Computed values

LDA run on SnGeSeTe [R3m, #160] (remark: doubtful) finished: harmonic mean of the directional hole effective masses = 0.194 m₀
PBEsol run on Ir4Co5Ni [P-6m2, #187] finished: DOS within ~0.2 eV of EF = 1.099 states/eV per atom, spin polarisation near the Fermi level = -23.05 %, largest atomic spin magnetic moment = 1.681 μB
PET-MAD-S 1.6 (machine-learned potential) run on CdZrN2 [I4_1/amd, #141], fixed MgZrN2 cell finished: G_VRH = 117.9 GPa, E_VRH = 310.6 GPa, second-order elastic constant C11 = 544.1 GPa, second-order elastic constant C12 = 188.9 GPa, second-order elastic constant C13 = 178.9 GPa, second-order elastic constant C33 = 396.7 GPa
vdW-DF3-opt2 run on C5H4N2Se2 [P2_1/m, #11] finished: average volume per atom = 11.6 Å3/atom
PBEsol run on Hf4TaN4 [I4/m, #87] finished: B0 = 263 GPa
r2SCAN run on HfSi2O6 [C222], at 5 GPa finished: unit-cell parameter a = 5.098 Å, b lattice parameter = 9.599 Å, c lattice constant = 5.906 Å, density ρ = 3.800 g/cm³, ⟨dNN⟩ = 1.634 Å, d_min(O–first shell) = 1.595 Å
PBEsol run on Mn5Ir [Amm2] finished: DOS within ~0.2 eV of EF = 1.157 states/eV per atom
rigid-ion Morse (force field) run on BaZrO3 [R-3] finished: average volume per atom = 16.9 Å3/atom [observed: BaZrO3 (Pm-3m): volume = 14.73 Å³/atom (diffraction)]
HSE06 run on SrMg2Hg6 [Immm, #71], +3.6% biaxial strain parallel to (001) finished: DOS within ~0.2 eV of EF = 0.305 states/eV per atom, ⟨σ∥⟩ (tension positive) = 1.718 GPa
vdW-DF3-opt2 run on Y4SnGeSe2 [P2/m, #10] finished: average volume per atom = 25.5 Å3/atom
r2SCAN run on La2GaAl2Pb [P-6m2, #187] finished: ΔEf = -0.60 eV per atom
r2SCAN run on cubic V3Si, +2.25% [110]/[001] shear strain finished: ⟨dNN⟩ = 2.409 Å, d_min(Si–first shell) = 2.617 Å, longest Si bond length in the first coordination shell = 2.620 Å
HSE06 run on stannite Cu2CdGeSe4 [I-42m], -1.2% uniaxial strain along [110] finished: computed smallest direct gap = 0.884 eV [observed: unstrained Cu2CdGeSe4 (α, stannite type, I-42m): band gap = 1.2 eV]
PBEsol run on CaMg2CrSe4 [Fmmm, #69] (remark: not the ground state; doubtful: it relaxed to a cell whose proportions differ from the given one's by over 8%) finished: ΔEf = -1.12 eV per atom
r2SCAN run on MoB [I41/amd], at 2 GPa finished: volume strain εV = -0.609 %
r2SCAN run on TaAg [Pm-3m, #221] finished: average volume per atom = 17.6 Å3/atom
SevenNet-l3i5 (machine-learned potential) run on SrCuTeO6 [P-31c, #163] finished: B0 = 87 GPa
PBEsol run on RbKSc2As2O [I4mm, #107] finished: ΔEf = -1.53 eV per atom
HSE12 run on CoNi [Pmma, #51], at 10 GPa finished: computed band-gap energy = 0.00 eV
HSE06 run on AgLiZnGeTe4 [I-4] finished: computed band-gap energy = 0.85 eV
PET-OMat-S (machine-learned potential) run on L12 TiNi3 [Pm-3m, #221] finished: ΘD (elastic) = 499.0 K
HSE06 run on KAg3ZrSe2S2 [Cmm2] finished: average volume per atom = 28.9 Å3/atom
MACE-MPA-0 (machine-learned potential) run on HfGeO4 [I41/amd] finished: average volume per atom = 11.9 Å3/atom [observed: HfGeO4 (I41/a): volume = 10.34 Å³/atom (diffraction)]
vdW-DF-cx run on TeAsBr [P2_1/m, #11] finished: electron effective mass = 0.26 m₀
LDA run on ordered BaSe0.8Te0.2 [I4/m, #87] finished: computed smallest direct gap = 2.002 eV
PBEsol run on Au2CuAsO4 [P1] (remark: doubtful: the gap is so narrow that the bands may be crossed or inverted) finished: computed band-gap energy = 0.08 eV
vdW-DF3-opt1 run on TiSnPtSe6 [P3m1, #156], +1% uniaxial strain parallel to [1-100] finished: DOS within ~0.2 eV of EF = 0.220 states/eV per atom
r2SCAN run on Lu2Cu2SrPbS6 [Amm2, #38], -1.5% uniaxial strain parallel to [100] (remark: doubtful) finished: harmonic mean of the directional hole effective masses = 1.379 m₀
MACE-MPA-0 (machine-learned potential) run on V4TaIr5 [P4/mmm, #123] finished: lowest zone-center optical phonon frequency (negative if imaginary) = 42.34 1/cm
PET-OMAD-S (machine-learned potential) run on Cu4ZnHgSn2Se6Te2 [Cm, #8], +1.5% uniaxial strain parallel to [010] finished: average volume per atom = 24.8 Å3/atom
MACE-MPA-0+D3(BJ) (machine-learned potential) run on Li3SbO4 [C2/m] finished: G_VRH = 47.35 GPa, E_VRH = 123.7 GPa, Hill-averaged Poisson ratio = 0.306, speed of sound (longitudinal, polycrystalline) = 6.085 km s⁻¹, transverse acoustic velocity vT in polycrystalline form = 3.214 km s⁻¹, ΘD (elastic) = 507.7 K
PET-OMat-S (machine-learned potential) run on antiperovskite Co3CuN finished: speed of sound (longitudinal, polycrystalline) = 6.024 km s⁻¹, transverse acoustic velocity vT in polycrystalline form = 3.232 km s⁻¹, ΘD (elastic) = 493.3 K